First-principles data

Formula	Space group	Case	Functional	Remark	Result	measured
TaWGe4	Cmmm	-	PBEsol	-	volume 15 Å³ per atom	-
Hf2ZrCN2	P3m1	-	PBEsol	-	calculated band gap 0.0 eV	-
Ga3Al2Sb3As2	R3m	-	LDA	-	formation energy -0.2 eV per atom	-
Sn2GeSiO8	C2	-1.5% uniaxial deformation along [100]	MACE-MPA-0 (machine-learned potential)	-	volume 18 Å³ per atom	-
RbGd2CuSe4	Cmcm	-	PBE+U	-	largest spin moment on one atom 6.870 μB	-
GeSi3	Cm	-	GLLB-SC	-	calculated smallest direct gap 1.075 eV	-
Nb2AsP	Imm2	+0.5% uniaxial strain along [100]	MACE-MPA-0 (machine-learned potential)	-	lowest optical phonon at the zone centre (negative if imaginary) 123.7 cm⁻¹	-
stishovite (SiO2)	-	+2.4% uniaxial deformation along [110], cell otherwise fixed	MACE-MPA-0 (machine-learned potential)	-	energy relative to the unstrained cell 7.749 meV/atom; uniaxial stress, positive in tension 12.22 GPa	-
MnRuAs	P-62m	-2% biaxial strain in the (0001) plane	PBE	-	strain normal to the (0001) plane 2.132 %	-
B20 CoSi	-	-	PBE	-	lattice constant a 4.431 Å; density 6.646 g/cm³; mean distance to the nearest neighbour 2.316 Å	a = 4.438 Å (cubic chiral CoSi (B20)), density 6.592 g/cm³ (FeSi type, X-ray)
PdSi	Pmmn	-	PBE	-	density of states at the Fermi level 0.244 states/eV per atom; mean Fermi velocity 7.286 10⁵ m/s	-
MnHgSSe	P3m1	at 0.5 gigapascals	PBEsol	doubtful	density of states within about 0.2 eV of the Fermi level 0.087 states/eV per atom; spin polarisation near the Fermi level 10.17 %	-
2H-SiC	P63mc	initial structure: wurtzite	AM05	-	calculated band gap 2.2 eV	band gap 3.3 eV (2H)
In2Ga2P3As	Cm	-	PET-OMat-S (machine-learned potential)	-	volume 24 Å³ per atom	-
PtNi5	P2/m	+2.25% uniaxial deformation along [010]	MEAM (force field)	-	energy relative to the unstrained cell 4.576 meV/atom; uniaxial stress, positive in tension 5.233 GPa	-
InGa3TeSe3	P3m1	biaxial ε∥ = -0.8%, (0001) plane	PBEsol+D3(BJ)	-	mean electron effective mass 0.08 electron masses	-